When the (110) surface of Ni2AuSn (Fm-3m) (4.3 Å film) is calculated with PBE (remark: doubtful), the DOS near E_F (about ±0.2 eV) is 0.646 states/eV per atom.
When the neutral V_Ge defect in PbGe (lead germanide) (F-43m) (Pb-rich environment, 32 atoms per supercell) is calculated with PET-MAD-S 1.6 (machine-learned potential), the ΔE_f is 1.01 eV.
We ran MACE-MPA-0+D3(BJ) (machine-learned potential) on Mg3ZnO4 (C2/m) and found that its volume per atom is 9.5 A^3/atom.
We ran PBEsol on the (11-20) surface of TaNbC2 (R-3m) (9.4 Å film) and found that its work function is 3.99 eV.
We ran r2SCAN on a (100) film of Ti2WSi6 (about 8 Å thick ({001} on the underlying tetragonal axes), with Ge for the outermost Si) and found that its computed energy gap is 0.00 eV.
We ran MEAM (force field) on the (10-10) face of L1₁-ordered PtCu (4.7 Å thick layer) and found that its surface energy per unit area is 1.75 J m-2.
We ran r2SCAN on alpha-PbF2 (Pnma) and found that its a is 6.408 Å, its lattice constant b is 3.879 Å, its c lattice constant is 7.664 Å, its mass density is 8.549 g/cc, its average distance from each atom to its closest neighbor is 2.441 Å and its minimum interatomic distance is 2.436 Å. Experimentally, PbF2 (Pnma) has a = 6.44, b = 3.899, c = 7.651 Å (diffraction, on the paper's own axes) and a density of 8.37 g/cm³ (α, PbCl2 type, X-ray).
We ran revPBE on the (10-10) face of LiAg intermetallic (P6_3/mmc) (12.7 Å thick layer) (remark: doubtful: it includes the strain energy of another functional's geometry) and found that its surface energy per unit area is 0.55 J m-2.